{"formula": "MgMnSi", "sg": "No. 129", "case": "uniaxial strain ∥ [001]: -1.2%", "xc": "DFT-HSE06", "theoretical bandgap energy [eV]": 0.00}
{"formula": "Pt3AuPd2Cu6", "sg": "No. 107", "case": "biaxial ε∥ = +3%, (100) plane", "xc": "SG4", "theoretical bandgap energy [eV]": 0.00}
{"formula": "Al3N2As", "sg": "No. 119", "case": "biaxial ε∥ = -0.75%, (001) plane", "xc": "TM", "theoretical bandgap energy [eV]": 0.00}
{"formula": "LaVO4", "sg": "No. 88", "xc": "evGW@r2SCAN", "theoretical bandgap energy [eV]": 6.15, "lab value": "LaVO4 (monoclinic monazite, P21/c): band gap 3.5 eV (powder)"}
{"formula": "Zn3Hg3S5Se", "sg": "P1", "xc": "DFT-HSE06", "theoretical bandgap energy [eV]": 1.56}
{"formula": "RbCuInF6", "sg": "No. 149", "xc": "HSEsol", "theoretical bandgap energy [eV]": 0.00}
{"formula": "beta-O", "case": "under 1 GPa pressure", "xc": "HSE06+D3", "remark": "doubtful: the pseudopotential, basis or grid may have caused an error", "theoretical bandgap energy [eV]": 3.96}
{"formula": "YScAl4", "sg": "No. 51", "xc": "SCAN", "theoretical bandgap energy [eV]": 0.00}
{"formula": "Ge2As2Te5", "sg": "No. 164", "case": "uniaxial strain ∥ [0001]: +1%", "xc": "B3LYP", "theoretical bandgap energy [eV]": 1.07}
{"formula": "Ga2Al3AsSb4", "sg": "Cm", "case": "-2% uniaxial strain along [010]", "xc": "sX-LDA", "theoretical bandgap energy [eV]": 0.78}
{"formula": "Sr2CoZnO2Se2", "sg": "No. 156", "xc": "DFT-r2SCAN", "theoretical bandgap energy [eV]": 1.03}
{"formula": "RbVN2", "sg": "No. 227", "xc": "SG4", "theoretical bandgap energy [eV]": 0.57}
{"formula": "La7YO12", "sg": "Pm", "case": "-1.6% biaxial strain in the (001) plane", "xc": "DFT-HSE06", "theoretical bandgap energy [eV]": 3.67}
{"formula": "tetragonal CaTiO3", "xc": "WC", "theoretical bandgap energy [eV]": 2.29, "lab value": "CaTiO3 (Pnma): band gap 3.6 eV (approximate)"}
{"formula": "NiAg2Mn2O6", "sg": "R3", "case": "at 4 GPa", "xc": "DFT-PBEsol", "theoretical bandgap energy [eV]": 0.74}
{"formula": "Cs2KInCl4", "sg": "No. 8", "xc": "DFT-PBEsol", "theoretical bandgap energy [eV]": 2.85}